How well do first-principles methods describe ι-Ce7O12?

### Volume
| source | value | notes |
|---|---|---|
| r²SCAN+rVV10 | 15.44 Å³/atom | calculated |
| r²SCAN+U | 15.67 Å³/atom | calculated |
| r²SCAN | 15.59 Å³/atom | calculated |
| lab | 15.64 Å³/atom | diffraction |